Calculated properties

[r2SCAN+U] NbNiO₄ in C2/m, #12: cell volume per atom = 12.2 Å^3/atom
[DFT (r2SCAN)] K₂UF₆ (potassium hexafluorouranate(IV)) in P6̄2m, #189: cell volume per atom = 15.3 Å^3/atom [experiment: volume = 15.49 Å³/atom (diffraction)]
[DFT (PBE)] Si (silicon) in Pm, #6: cell volume per atom = 20.1 Å^3/atom [experiment: Si (Fd-3m): volume = 20.02 Å³/atom (298 K, diffraction)]
[hybrid DFT (HSE06)] Bi₃OF₇ in Cm, #8: cell volume per atom = 16.9 Å^3/atom
[DFT (r2SCAN)] MoNbB₂ in Amm2, #38: cell volume per atom = 10.8 Å^3/atom
[DFT (r2SCAN)] WMnSi in Cmcm: cell volume per atom = 12.6 Å^3/atom
[DFT (r2SCAN)] Zr2BeP2 in P63/mmc: cell volume per atom = 15.6 Å^3/atom
[r2SCAN+U] V₃K₂Cs₃F₁₁ in C2/m, #12: cell volume per atom = 18.3 Å^3/atom
[r2SCAN0] Ni2In-type strontium fluoride: cell volume per atom = 13.8 Å^3/atom [experiment: SrF2 (Fm-3m): volume = 16.26 Å³/atom (diffraction)]
[DFT (r2SCAN)] AlPdHf in P6̄2m, #189: cell volume per atom = 17.3 Å^3/atom
[r2SCAN+rVV10] TlScAlF7 in P-1, no spin: cell volume per atom = 13.6 Å^3/atom
[DFT (r2SCAN)] CuLiCl₂ in P6₃/mmc, #194: cell volume per atom = 20.8 Å^3/atom
[r2SCAN+rVV10] Th₆Cs₇Br₆Cl₂₅ in R3̄, #148: cell volume per atom = 30.2 Å^3/atom
[DFT (r2SCAN)] ZrSb in Cmcm, #63: cell volume per atom = 23.8 Å^3/atom
[DFT (PBE)] NaCuBr2 in R-3m: cell volume per atom = 33.9 Å^3/atom
[DFT (r2SCAN)] RuTa₃C₃ in P4/mmm, #123: cell volume per atom = 11.7 Å^3/atom
[r2SCAN+rVV10] Rb2ZnI4 in P21/m: cell volume per atom = 42.1 Å^3/atom
[DFT (r2SCAN)] ScWRe2B2 in P-62m, no spin: cell volume per atom = 12.4 Å^3/atom
[DFT (r2SCAN)] PuNaK₂F₈ in I4/mmm, #139: cell volume per atom = 15.5 Å^3/atom
[DFT (r2SCAN)] CrTlICl₂ in P4mm, #99: cell volume per atom = 28.5 Å^3/atom
[PBE0] Hf₂SrBa₂O₇ in I4/mmm, #139: cell volume per atom = 15.5 Å^3/atom
[r2SCAN+rVV10] Tl2PtI6 in P4/mnc: cell volume per atom = 35.9 Å^3/atom
[DFT (r2SCAN)] Bi₄HoSb₁₂ in R3̄m, #166: cell volume per atom = 32.2 Å^3/atom
[r2SCAN+rVV10] SnMgLi₂Se₄ in Pc, #7: cell volume per atom = 25.5 Å^3/atom